According to r2SCAN+SOC, Y3TeS2 (P-3m1) has a formation enthalpy of -2.0 eV per atom. According to HISS+SOC, Ga4PAs2Sb (R3m) has a calculated smallest valence-to-conduction band gap at the same k-point of 0.598 eV and an orientationally averaged effective hole mass (harmonic average) of 0.168 m₀. According to GGA-PBEsol, Pb3W2N6 (I4/mmm) (on the lattice of Ca3W2N6) has a mean NN distance of 2.037 angstrom and an avg. 1NN shell distance (Pb site) of 2.474 angstrom. According to r²SCAN, Na2InGaSe4 (I-4) (at 1 GPa) (remark: without LO-TO splitting) has a highest optical phonon frequency at Γ of 257 1/cm. According to HISS+SOC, Ti2TaNbGe2 (P-4m2) has a calculated energy gap of 0.0 eV. According to vdW-DF2, lutetium sesquisulfide (Lu2S3) (P21/m) has a formation enthalpy of -2.2 eV per atom. According to DFT-LDA, LuCuSnS3 (P21/m) (remark: doubtful: it includes the strain energy of another functional's geometry) has a formation enthalpy of -1.2 eV per atom. At the GGA-PBEsol level, Cs2Pd2PtSe4 (Fmmm) (-1.5% biaxial strain in the (010) plane) shows a V/N of 28 Å³/atom. At the GGA-PBEsol level, V6Sn2O (Fm-3m) shows a V/N of 14 Å³/atom. According to PET-MAD-S 1.6 (machine-learned potential), Hf2CuGa (Fm-3m) has a formation enthalpy of -0.2 eV per atom. At the PET-OMAD-S (machine-learned potential) level, BaZnAgGe2 (I-4m2) shows a single-crystal elastic constant C44 of 36.22 GPa, a Poisson's ratio from the Hill-averaged bulk and shear moduli of 0.275, an aggregate compressional wave velocity VP of 3.862 km/s, a vt (polycrystal) of 2.152 km/s and a Debye temperature (elastic) of 256.4 K. According to MACE-MPA-0 (machine-learned potential), Ca2AuN (R-3m) has a single-crystal elastic constant C44 of 29.89 GPa, a Poisson's ratio from the Hill-averaged bulk and shear moduli of 0.293, an aggregate compressional wave velocity VP of 3.943 km/s, a vt (polycrystal) of 2.135 km/s and a Debye temperature (elastic) of 258.4 K. According to optB88-vdW, TiZrVSe6 (R3) has a total magnetic moment per atom of 0.1 μ_B/atom. At the mBEEF level, titanium(IV) oxide-II (+1.2% uniaxial strain along [010]) shows a calculated energy gap of 3.1 eV. Measurements on TiO2 (Pbcn) find an optical gap of 3.18 eV (nanostructure, roughly, taken as an indirect gap, at an unstated temperature, by EELS and diffuse reflectance, on a nanocrystalline powder). According to r2SCAN+SOC, Heusler TiCo2Ga (+4.5% biaxial strain in the (001) plane) has a density of states within about 0.2 eV of the Fermi energy of 0.380 states/eV per atom, a maximum local spin moment of 0.814 μB and a maximum on-site orbital magnetic moment (absolute value) of 0.025 μB. At the GW (G0W0 from HSE06) level, YAuS2 (R-3m) shows a calculated energy gap of 3.3 eV. According to MACE-MPA-0+D3(BJ) (machine-learned potential), Y4O4IBr3 (Cm) has a formation enthalpy of -3.1 eV per atom. At the MVS level, KBaSb (P4/nmm) shows a median ħω of optical transitions of 3.839 eV. At the SCAN+rVV10 level, Ca2CoPt3 (R-3m) (remark: not the ground state) shows a V/N of 17 Å³/atom. According to PBEsol+D3(BJ), rutile germanium(IV) oxide (+1.6% uniaxial strain along [110]) has a calculated smallest valence-to-conduction band gap at the same k-point of 1.355 eV. Experiment gives unstrained GeO2 (rutile, P42/mnm) a band gap of 4.68 eV (10 K, optical absorption). According to revTPSS, Ta2MnRu (Fm-3m) has a V/N of 15 Å³/atom. According to r2SCAN+D4, In3SbP2As2 (Amm2) (on the lattice of In3GaP2As2) has a calculated energy gap of 0.0 eV. At the r²SCAN level, Cu2InGaTe4 (I-42m) (+1% biaxial strain in the (001) plane) shows a strain energy Es of 1.175 meV atom⁻¹ and an avg. in-plane stress (+ = tension) of 0.647 GPa. At the SG4 level, InAlPBi (P-4m2) shows a single-crystal elastic constant C44 of 25.09 GPa, a Poisson's ratio from the Hill-averaged bulk and shear moduli of 0.331, an aggregate compressional wave velocity VP of 3.793 km/s, a vt (polycrystal) of 1.906 km/s and a Debye temperature (elastic) of 209.5 K.